DFT results

## K2CrO4 in Pnma
r²SCANh results
calculated band gap: 4.28 eV

## cubic ytterbium boride (YbB₆) in #221
PBE0 results
calculated band gap: 0.51 eV
expt.: band gap = 0.3 eV (approximate, B 2p to Yb 5d)

## rhombohedral RbTi₂(PO₄)₃ in #167
HSEsol results
calculated band gap: 4.56 eV

## monoclinic Na₂In₂GeSe₆ in #9
B3LYP results
calculated band gap: 2.62 eV
expt.: band gap = 2.47 eV (powder, UV-vis-NIR diffuse reflectance)

## B1 BaTe, on the r2SCAN+rVV10 structure
QSGW with the vertex results
calculated band gap: 3.09 eV

## monoclinic Rb₅Li₆B₁₁O₂₂ in #5
revPBE results
calculated band gap: 4.39 eV

## monoclinic K₃Cr₂P₃S₁₂ in #14
rev-vdW-DF2 results
remark: it relaxed far from the starting structure
calculated band gap: 1.51 eV

## alpha-Fe2O3 in R-3c
vdW-DF3-opt2 results
calculated band gap: 0.42 eV
expt.: band gap = 2.1 eV (hematite, n-type)

## BeI2 in I41/acd
rev-vdW-DF2 results
calculated band gap: 3.84 eV

## monoclinic Cs₂SnP₂Se₆ in #14, on the r2SCAN+rVV10 structure
B3LYP results
remark: it relaxed far from the starting structure
calculated band gap: 3.10 eV
expt.: band gap = 2.06 eV (monoclinic)

## orthorhombic PbBiO₂Cl in #63
hybrid DFT (HSE06) results
calculated band gap: 3.15 eV
expt.: optical gap = 2.45 eV (at an unstated temperature, by diffuse reflectance, on a powder)

## NdFeO3 in Pnma
AM05 results
remark: 4f levels left out
calculated band gap: 0.43 eV
expt.: optical gap = 2.06 eV (orthorhombic)